Calculated properties

yttrium aluminum gallium oxide Y$_4$Al$_3$GaO$_{12}$ (No. 2)
functional: B3LYP
volume: 10.6 Å³ per atom

francium thallium indium iodide Fr$_2$TlInI$_6$ (No. 225)
functional: r2SCAN+SOC
volume: 48.5 Å³ per atom

La$_2$YLuPSbBi$_2$ (No. 6)
functional: rev-vdW-DF2
volume: 31.0 Å³ per atom

lithium cadmium tin sulfide Li$_2$CdSnS$_4$ (No. 121), ε$_{biax}$ = +1.5% in the (001) plane
functional: MACE-MPA-0+D3(BJ) (machine-learned potential)
volume: 22.2 Å³ per atom
experiment: unstrained Li2CdSnS4 (Pmn21): volume = 22.48 Å³/atom (296 K, diffraction)

Pb$_3$SnF$_4$Br$_4$ (No. 8)
functional: rVV10
volume: 26.9 Å³ per atom

CaSr$_2$SbBr$_2$Cl (No. 123)
functional: r2SCAN+D4
volume: 35.0 Å³ per atom

ZrSn2S3Se3 (P3m1)
functional: r2SCAN+D3(BJ)-ATM
volume: 24.7 Å³ per atom

intermetallic LaPt$_3$Cu$_2$ (No. 191)
functional: r2SCAN+rVV10
volume: 17.1 Å³ per atom

Y2S3 (P-3m1)
functional: PET-OMAD-S+D3(BJ) (machine-learned potential)
volume: 23.0 Å³ per atom
experiment: Y2S3 (P21/m): volume = 23.57 Å³/atom (293 K, diffraction)

W3Mo (Pm-3n)
functional: PET-OMAD-S (machine-learned potential)
volume: 15.8 Å³ per atom

intermetallic TaTi$_3$Mo$_4$ (No. 47)
functional: HISS
remark: doubtful: it relaxed to a cell whose proportions differ from the given one's by over 8%
volume: 15.8 Å³ per atom

Ti$_2$SiGe (No. 65)
functional: SevenNet-l3i5 (machine-learned potential)
remark: doubtful: it relaxed to a cell whose proportions differ from the given one's by over 8%
volume: 15.2 Å³ per atom